DFT results

At the DFT-PBEsol level, MgSc2InN in P4/mmm shows an energy of formation of -1.00 eV per atom.
According to revTPSS, Sc2GeTe in R-3m has an energy of formation of -1.12 eV per atom.
According to DFT-PBEsol, Sn2GeSi in I212121 has an energy of formation of 0.08 eV per atom.
According to DFT (LDA), GaAl2AsP2 in Cm (remark: doubtful: it includes the strain energy of another functional's geometry) has an energy of formation of -0.49 eV per atom.
At the DFT-r2SCAN level, LiRhS2 in P-3m1 shows an energy of formation of -0.99 eV per atom.
According to WC, ScRh2NiB in P4/mmm has an energy of formation of -0.74 eV per atom.
According to WC, MgAuZn2Se4 in I-42m has an energy of formation of -0.53 eV per atom.
According to DFT-HSE06, PbZn3S2Se2 in Cmm2 has an energy of formation of -0.70 eV per atom.
At the DFT (LDA) level, BeRu3Ti4 in Im-3m (remark: doubtful: it includes the strain energy of another functional's geometry) shows an energy of formation of -0.58 eV per atom.
According to DFT-PBEsol, SiN3Cl in P2_1/m has an energy of formation of 0.17 eV per atom.
At the vdW-DF3-opt2 level, TaW5 in Cmmm shows an energy of formation of -0.07 eV per atom.
At the DFT (LDA) level, TaCdI4 in C2/m (remark: doubtful: it includes the strain energy of another functional's geometry) shows an energy of formation of -0.58 eV per atom.
According to DFT (LDA), MgHfRuCu in F-43m has an energy of formation of -0.23 eV per atom.
According to DFT (LDA), InGa3Al2P6 in Pmm2 has an energy of formation of -0.43 eV per atom.
According to DFT-HSE06, ScZrO in P4/nmm has an energy of formation of -1.97 eV per atom.
At the DFT-PBEsol level, NaBiTi2O6 in C2/m shows an energy of formation of -2.44 eV per atom.
At the MS-PBEl level, reidite (ZrSiO4) shows an energy of formation of -3.03 eV per atom. In the lab, ZrSiO4 (phase not stated) shows a formation enthalpy of -2036 kJ/mol (298 K).
At the LAK level, BaV2O6 in Pbam (remark: doubtful: it includes the strain energy of another functional's geometry) shows an energy of formation of -2.82 eV per atom. When BaV2O6 (C222) is measured, the formation enthalpy is -2280 kJ/mol (298 K, thermochemical tables).
At the r2SCAN+rVV10 level, Sn2WMoTe8 in P3m1 shows an energy of formation of -0.02 eV per atom.
At the DFT-r2SCAN level, Y2CoPtB in P4/mmm shows an energy of formation of -0.50 eV per atom.
At the PET-OMAD-S (machine-learned potential) level, Ga3AlPBi3 in Pmm2 shows an energy of formation of 0.00 eV per atom.
According to AM05, CuHf3N4 in Pm-3m has an energy of formation of -1.32 eV per atom.
According to DFT-PBEsol, Ta2Au2In in I4/mmm has an energy of formation of -0.01 eV per atom.
According to DFT-PBEsol, chalcopyrite CdGeAs2 in I-42d has an energy of formation of -0.05 eV per atom. When CdGeAs2 (I-42d) is measured, the formation enthalpy is -64.8 kJ/mol.